Simulation summary

Mg2ZnO3 (space group I4/mmm, no. 139) / PBE0@PBE / calculated band gap 5.05 eV
Cs2LiIrC6N6 (space group Fm-3m, no. 225) / GLLB-SC / conduction-band effective mass 1.55 mₑ
In2B2N3P (space group P-6m2, no. 187) / DFT-PBE (remark: doubtful: it includes the strain energy of another functional's geometry) / formation energy 1.92 eV per atom
Na2SrGeS4 (space group I-42m) / HSE06@PBE / calculated band gap 3.64 eV; vs experimental value: Na2SrGeS4 (trigonal): band gap 3.8 eV
Ti3Nb3Al2C4 (space group P-3m1), -3% biaxial strain in the (10-10) plane / SevenNet-l3i5 (machine-learned potential) / total energy per atom referenced to zero strain 24.76 meV/atom / mean in-plane stress σ∥ (positive = tensile) -10.18 GPa
α-silicon nitride (space group P31c, no. 159), -3% axial strain in the [1-100] direction / HSE06@PBE / calculated direct gap Eg,dir 6.310 eV; vs experimental value: unstrained Si3N4 (P31c): optical gap 5.6 eV (powder, diffuse reflectance edge)
WSTe (space group P-6m2) / rev-vdW-DF2 / density 8.886 g/cm3 / average nearest-neighbor distance ⟨dNN⟩ 2.584 Å / a 3.339 Å / mean distance d_avg of the 6 nearest atoms from the W site 2.584 Å
lanthanum yttrium oxide (space group P3m1, no. 156) / SCAN / conduction-band effective mass 1.00 mₑ